When GeHf₂ (I4/mcm, No. 140) (uniaxial ε_[001] = +1.5%, ε⊥ = 0) is calculated with r2SCAN+SOC, the theoretical band gap is 0.00 eV. In the lab, unstrained GeHf2 (I4/mcm) shows a band gap of 0 eV (metallic, no gap).
We ran revM06 on CaNa2Se2 (P-3m1) (on the lattice of CaAg2Se2) and found that its theoretical band gap is 5.16 eV.
When AsMn₃ (Pm3̄n, No. 223) is calculated with GGA-PBEsol, the atomic volume is 11.2 Å³ per atom.
When weberite-type CrF₇Na₂Ni (under biaxial strain of -1% in the (001) plane) is calculated with GGA-PBEsol (remark: doubtful), the hole effective mass mh* harmonically averaged over directions is 6.045 m_0.
We ran vdW-DF2 on AlNbO₆Pb₂ (Fm3̄m, No. 225) and found that its C44 is 104.4 GPa, its Poisson's ratio νH in the Hill approximation is 0.282, its longitudinal sound velocity vl (polycrystalline) is 5.719 km s⁻¹, its isotropic aggregate VS is 3.152 km s⁻¹ and its ΘD (elastic) is 445.1 K.
We ran GGA-PBEsol on Fe₃LaO₉Sr₂ (P3̄m1, No. 164) (+1% biaxial strain in (0001), no Poisson relaxation) and found that its density of states within about 0.4 eV of the Fermi energy is 0.330 states/eV per atom, its spin polarization near EF is -49.25 %, its highest spin moment of any atom is 2.732 μ_B, its E_strained − E_unstrained is 2.613 meV/atom and its mean in-plane normal stress in the tension-positive convention is 4.114 GPa. Experiment gives unstrained Fe3LaO9Sr2 (phase not stated) an ordered moment of 2.8 μB (for Fe, Fe5+ site, charge-ordered state, approximate, neutron diffraction).
When CsMnO₂ (Fd3̄m, No. 227) is calculated with MACE-MPA-0 (machine-learned potential) (remark: without LO-TO splitting), the top zone-centre optical mode is 528 cm-1.
We ran DFT-LDA on CO2 (Pnma) (at 2 GPa) and found that its lowest Γ-point phonon frequency excluding acoustic modes (imaginary reported as negative) is 88.48 cm-1.
When Fe₂Pt (C2/m, No. 12) (at 9 GPa) is calculated with GGA-PBEsol, the atomic volume is 12.3 Å³ per atom.
When Rh5TlAl4 (P4/mmm) is calculated with MGGAC, the density of states within about 0.2 eV of the Fermi energy is 0.255 states/eV per atom.
When AlSnTe3 (P-31m) (on the lattice of AlGeTe3) is calculated with rev-vdW-DF2 (remark: doubtful: the gap is so narrow that the bands may be inverted), the hole effective mass mh* harmonically averaged over directions is 0.405 m_0.
We ran r²SCAN on Li2Ta2Se3S (P3m1) and found that its hole effective mass mh* harmonically averaged over directions is 0.632 m_0, its G_VRH is 55.08 GPa, its E_VRH is 134.2 GPa, its C11 is 182.5 GPa and its C12 is 46.13 GPa.